HSE06 predicts that Li3YBi2 (No. 164) has a calculated E_gap of 0.06 eV.

r2SCAN+rVV10 predicts that LiGeBr3 (R3c) has a ρ of 3.84 g/cm³, a decomposition energy (negative if stable) of 17 meV/atom and a cohesive energy (E_coh) of 3.04 eV per atom.

r2SCAN gives LuScAl2O6 (No. 164) an E_f of -3.54 eV per atom.

r2SCAN gives Li2Ge2NbB3O12 (No. 82) a total magnetic moment per atom of 0.00 Bohr magnetons per atom.

r2SCAN predicts that MgUB2O7 (No. 57) has a calculated smallest direct band-gap energy Eg,dir of 2.60 eV.

r2SCAN gives CaCuGe (P-6m2) a ρ of 4.89 g/cm³, a decomposition energy (negative if stable) of 21 meV/atom, a cohesive energy (E_coh) of 3.78 eV per atom and a density of states at the Fermi level of 0.36 per eV per atom.

Experimentally, CaCd2P2 (P-3m1) has a band gap of 1.58 eV (powder, photoluminescence). r2SCAN predicts that CaCd2P2 (No. 164) has a calculated smallest direct band-gap energy Eg,dir of 1.31 eV.

r2SCAN, for one domain at 0 K gives SrAcAlO4 (No. 107) an abs(d33) of 24.7 pC/N.

r2SCAN gives cubic CsSnI3 (Pm-3m) a ρ of 4.36 g/cm³, a decomposition energy (negative if stable) of 14 meV/atom and a cohesive energy (E_coh) of 2.60 eV per atom.

r2SCAN gives PdAsS (No. 198) a ρ of 6.59 g/cm³, a decomposition energy (negative if stable) of -50 meV/atom, a cohesive energy (E_coh) of 3.72 eV per atom and a density of states at the Fermi level of 0.48 per eV per atom.

r2SCAN gives AgGaSiSe4 (I-4) a maximum longitudinal piezoelectric stress coefficient of 0.18 C/m2, a d33,max of 3.8 pC/N, a piezoelectric voltage coefficient g33 along the direction of its maximum of 45.8 mV m/N, a maximum shear piezoelectric coefficient of 7.6 pC/N, a hydrostatic piezoelectric coefficient dh of 0.0 pC/N and a maximum electromechanical coupling coefficient k_t² of 0.6 %.

r2SCAN+rVV10 gives NbO2I (No. 15) (NM calculation) a calculated E_gap of 0.93 eV.